| Crystal | Symmetry | System | Theory | Volume [Å³ per atom] | observed |
|---|---|---|---|---|---|
| PNH2Br3 | P-1 | - | r2SCAN+D4 | 20.8 | - |
| CsK(ClO4)2 | R-3m | - | r2SCAN+rVV10 | 16.3 | - |
| LiBO2 | P41212 | - | r2SCAN | 7.3 | LiBO2 (P21/c): volume = 9.26 Å³/atom (diffraction) |
| Ca2Mg(BO3)2 | C2/m | - | r2SCAN+rVV10 | 10.2 | - |
| AuRu(CN)3 | C2/m | - | r2SCAN | 15.1 | - |
| Ti3SiC4 | Immm | - | r2SCAN | 9.6 | - |
| GdBe4B | P6/mmm | - | r2SCAN | 11.1 | - |
| YPt3B | P-6m2 | - | r2SCAN | 15.8 | - |
| MnCu | Pnma | - | r2SCAN | 12.9 | - |
| CrSbO4 | Cmmm | - | r2SCAN+U | 10.8 | - |
| LiAlF4 | C2/c | - | HSE06 | 12.0 | - |
| tetragonal ZrO2 | - | - | HSE06 | 11.2 | volume = 11.16 Å³/atom (diffraction) |
| BaIn2GeS6 | P1 | - | r2SCAN+rVV10 | 25.3 | - |
| NaVTeO6 | R3 | - | r2SCAN | 11.3 | - |
| LiRuAl2 | Fm-3m | - | PBE | 13.7 | - |
| HfGeCl8 | P-1 | - | HSEsol | 34.4 | - |
| YbF2 | Fm-3m | - | r2SCAN | 14.2 | - |
| Pb(SCN)2 | C2/c | - | r2SCAN+rVV10 | 18.3 | volume = 18.62 Å³/atom (diffraction) |
| CrBe2 | P63/mmc | spin-paired calculation | r2SCAN | 8.7 | - |
| ScAgSn | F-43m | - | r2SCAN | 22.7 | ScAgSn (P-62m): volume = 20.94 Å³/atom (293 K, diffraction) |
| LiCu3O2 | Ibam | - | r2SCAN | 10.9 | - |
| Gd3ScS6 | Pmn21 | - | PBE | 21.2 | - |
| RbLiBeO2 | Pbcm | - | r2SCAN+rVV10 | 14.3 | - |
| Y6NiSi2 | P-62m | - | r2SCAN | 24.9 | - |
| SrCaAs | I4/mmm | - | r2SCANh | 30.0 | - |
| double perovskite Ca2LuTaO6 | - | - | PBE | 13.1 | - |
| Cs3BiF6 | P21/c | - | PBE | 26.0 | - |
| NbPd2Zn | P4/mmm | - | r2SCAN | 15.0 | - |
| NaVO(PO4) | Cmme | - | r2SCAN | 12.8 | NaVO(PO4) (P21/c): volume = 11.10 Å³/atom (293 K, diffraction) |
| POF3 | P-3m1 | - | PBE | 18.7 | - |
| RbY3Te5 | P21/m | spin-paired calculation | r2SCAN+rVV10 | 37.5 | - |
| CuBr | P-3m1 | - | r2SCAN+rVV10 | 21.7 | CuBr (F-43m): volume = 23.09 Å³/atom (diffraction) |